{"formula": "CaPtGa₆", "sg": "P4/mmm", "xc": "DFT-PBEsol", "calculated band gap E_g [eV]": 0.00}
{"formula": "TiZr₂Mo", "sg": "Fm3̄m", "xc": "OFR2", "volume [Å^3/atom]": 18.9}
{"formula": "PtAl", "sg": "Pnma", "xc": "PET-OMAD-S (machine-learned potential)", "highest Γ-point phonon frequency of the simulation cell [cm-1]": 313.1}
{"formula": "Zr₂Ti₂GeSi", "sg": "P4mm", "case": "under biaxial strain of -1% in the (001) plane", "xc": "LDA (VWN)", "DOS near E_F (about ±0.2 eV) [states/eV per atom]": 0.872}
{"formula": "Mg₃ZnS₃Te", "sg": "Pm", "xc": "HISS", "calculated minimum direct energy gap [eV]": 3.342, "directional harmonic mean hole mass ⟨1/m_h*⟩⁻¹ [m₀]": 0.403}
{"formula": "cubic boron arsenide", "case": "uniaxial [001] strain of +2%", "xc": "DFT-r2SCAN", "volume [Å^3/atom]": 13.9, "experiment": "unstrained BAs (F-43m): volume 13.63 Å³/atom (diffraction)"}
{"formula": "LiAgIn₂Se₄", "sg": "I4̄", "xc": "AM05", "volume [Å^3/atom]": 27.4}
{"formula": "Mg₂HgZn₃Te₆", "sg": "P3m1", "xc": "DFT-PBEsol", "formation energy per atom [eV/atom]": -0.48}